Simulation summary

Task: estimate the r2SCAN+rVV10 result for monoclinic Rb<sub>3</sub>Ag<sub>2</sub>GaS<sub>4</sub> [P2<sub>1</sub>/c, no. 14].
Answer: K<sub>0</sub> 21 GPa

Task: estimate the r²SCAN result for triclinic MgHg<sub>3</sub>As<sub>16</sub> [P1, no. 1].
Answer: K<sub>0</sub> 39 GPa

Task: estimate the r2SCAN+rVV10 result for hexagonal CsTi<sub>3</sub>Bi<sub>5</sub> [P6/mmm, no. 191].
Answer: K<sub>0</sub> 32 GPa

Task: estimate the DFT-LDA result for LiO2 [R-3m].
Answer: K<sub>0</sub> 72 GPa

Q: What does r2SCAN+U give for monoclinic Na<sub>2</sub>Ni<sub>5</sub>CoO<sub>12</sub> [P2/m, no. 10]?
A: The K<sub>0</sub> is 77 GPa.

Task: estimate the r²SCAN result for tetragonal CoNiGe<sub>4</sub> [P4/mmm, no. 123].
Answer: K<sub>0</sub> 131 GPa

Q: What does r²SCAN give for orthorhombic LuBiTeO<sub>6</sub> [P2<sub>1</sub>2<sub>1</sub>2<sub>1</sub>, no. 19]?
A: The K<sub>0</sub> is 135 GPa.

Q: What does r²SCAN give for CaMgHf3C2O3 [R3m]?
A: The K<sub>0</sub> is 183 GPa.

Q: What does r²SCAN give for tetragonal TiRu<sub>2</sub>O<sub>6</sub> [P4<sub>2</sub>/mnm, no. 136]?
A: The K<sub>0</sub> is 257 GPa.

Task: estimate the r²SCAN result for rhombohedral YZnO<sub>2</sub>F [R3m, no. 160].
Answer: K<sub>0</sub> 139 GPa

Experiment gives TiSnO3 (R-3) a bulk modulus of 23 GPa (synchrotron powder diffraction in a diamond anvil cell to 19 GPa).
Q: What does r²SCAN give for hexagonal TiSnO<sub>3</sub> [P6<sub>3</sub>22, no. 182]?
A: The K<sub>0</sub> is 32 GPa.

Task: estimate the r2SCAN+rVV10 result for rhombohedral WB<sub>2</sub>S<sub>4</sub> [R-3m, no. 166].
Answer: K<sub>0</sub> 60 GPa

Q: What does r²SCAN give for monoclinic MnHg<sub>2</sub>In<sub>4</sub>Pb<sub>2</sub> [C2/m, no. 12]?
A: The K<sub>0</sub> is 44 GPa.

Q: What does r2SCAN+U give for orthorhombic La<sub>4</sub>Cu<sub>2</sub>O<sub>9</sub> [Pbcn, no. 60]?
A: The K<sub>0</sub> is 119 GPa.

When CrB2 (P6/mmm) is measured, the bulk modulus is 230 GPa (powder, high-pressure X-ray diffraction).
Task: estimate the r²SCAN result for AlB2-type chromium diboride [P6/mmm, no. 191].
Answer: K<sub>0</sub> 228 GPa

Q: What does r2SCAN+D4 give for rhombohedral LiAgSe [R-3m, no. 166]?
A: The K<sub>0</sub> is 49 GPa.

Q: What does r²SCAN give for orthorhombic Rb<sub>3</sub>CuSiTe<sub>4</sub> [P2<sub>1</sub>2<sub>1</sub>2<sub>1</sub>, no. 19]?
A: The K<sub>0</sub> is 13 GPa.

Task: estimate the r2SCAN+U result for monoclinic UWO<sub>6</sub> [P2<sub>1</sub>/c, no. 14].
Answer: K<sub>0</sub> 19 GPa

Experimentally, PbWO4 (I41/a) has a bulk modulus of 67 GPa.
Task: estimate the r²SCAN result for tetragonal lead(II) tungstate [I4<sub>1</sub>/amd, no. 141].
Answer: K<sub>0</sub> 71 GPa

Q: What does r2SCAN+rVV10 give for monoclinic AsPo<sub>2</sub> [P2<sub>1</sub>/c, no. 14]?
A: The K<sub>0</sub> is 21 GPa.

Task: estimate the r2SCAN+rVV10 result for orthorhombic Cd<sub>2</sub>ZnO<sub>3</sub> [Imm2, no. 44].
Answer: K<sub>0</sub> 123 GPa

Task: estimate the r2SCAN+U result for IrV3O8 [Pmmm].
Answer: K<sub>0</sub> 263 GPa

Task: estimate the r2SCAN+rVV10 result for monoclinic NaBi<sub>3</sub>S<sub>5</sub> [C2/c, no. 15].
Answer: K<sub>0</sub> 40 GPa

Q: What does r²SCAN give for tetragonal ZnAl<sub>2</sub>SiN<sub>4</sub> [P-42m, no. 111]?
A: The K<sub>0</sub> is 217 GPa.